Calculated properties

NbTi (Fd-3m, #227) | r²SCAN+rVV10 | volume 17.4 Å³/atom
ordered TiNiGe0.5Si0.5 (R3m, #160) | SevenNet-l3i5 (machine-learned potential) | volume 14.6 Å³/atom
Ge3Si5 (P-4m2), +2.4% biaxial strain in the (110) plane | r2SCAN | volume 21.6 Å³/atom
ordered Sn0.25Si0.75 (P-6m2, #187), uniaxial [0001] strain of -0.5% | PBEsol | volume 23.1 Å³/atom
MgGa5O8 (F-43m) | r2SCAN | volume 10.6 Å³/atom
MoS2Se2Sn (P-6m2, #187) | LDA (remark: doubtful: it relaxed to a cell whose proportions differ from the given one's by over 8%) | volume 20.2 Å³/atom
1T-S2V, uniaxial [11-20] strain of -1.2% | LDA | volume 15.4 Å³/atom
Be3HgS2Se2 (Pmm2, #25) | r2SCAN | volume 18.3 Å³/atom
L12 TaCo3 (Pm-3m) | PET-MAD-S 1.6 (machine-learned potential) | volume 11.7 Å³/atom; vs experiment: volume = 12.36 Å³/atom (diffraction)
Cd3GeN (Pm-3m, #221) | PBEsol | volume 18.7 Å³/atom
Al3GaN3P (Amm2, #38), at 15 GPa | PET-OMat-S (machine-learned potential) | volume 11.9 Å³/atom
galena (PbS) (Fm-3m) | r²SCAN+SOC | volume 26.3 Å³/atom; vs experiment: volume = 26.06 Å³/atom (250 K, diffraction)
Ti4S3O3 (C2) | PBEsol | volume 13.9 Å³/atom
N (P6_3/mmc, #194), uniaxial [11-20] strain of +1.5% | HSE06+D3 (remark: doubtful: two programs disagree under rev-vdW-DF2) | volume 21.8 Å³/atom
S4Ti5 (I4/m, #87) | r²SCAN+rVV10 | volume 16.3 Å³/atom
Al3AsNP (P3m1, #156), at 8 GPa | r2SCAN | volume 16.4 Å³/atom
ordered TaVSi2Sb0.5P1.5 (I4mm, #107) | HISS | volume 14.6 Å³/atom
RaSr2Se3 (P-3m1) | r²SCAN+D3(BJ)-ATM | volume 33.3 Å³/atom
B6Hf2Zr (P6/mmm, #191) | r²SCAN-L | volume 10.0 Å³/atom
AgMgRbTe2 (I-4m2, #119) | r2SCAN | volume 32.3 Å³/atom
ordered Cs1.5K0.5AuAs0.5P0.5 (Pm, #6) | PBEsol | volume 32.9 Å³/atom
Al4As4BSb (Imm2, #44) | r2SCAN | volume 22.2 Å³/atom
ordered CdS0.25Se0.5Te0.25 (Pmm2, #25) | LDA | volume 27.9 Å³/atom
Mg2Zn4S5Se (P3m1) | PBEsol | volume 20.8 Å³/atom